Computed values

SbAgSn$_{2}$Al$_{2}$ in P$\bar{6}$m2, No. 187, at p = 6 GPa
functional: PBE+D3
mean atomic volume: 20.8 A^3/atom

α-Sr$_{2}$VO$_{4}$ in I4/mmm, No. 139, under biaxial strain of -0.75% in the (110) plane
functional: SCAN
calculated band gap: 0.00 eV
experimental value: Sr2VO4 (I4/mmm): band gap = 0.2 eV (film, optical conductivity)

LiBr2F in P4/mmm
functional: HSE06
remark: doubtful: the step to a band edge, which was taken from another method's bands, may not hold here
calculated E$_{g}$^dir: 1.347 eV

perovskite-type rubidium niobate in Amm2, No. 38, under biaxial strain of -1% in the (001) plane
functional: PET-MAD-S 1.6 (machine-learned potential)
mean atomic volume: 13.7 A^3/atom
experimental value: unstrained RbNbO3 (Amm2): volume = 13.63 Å³/atom (300 K, diffraction)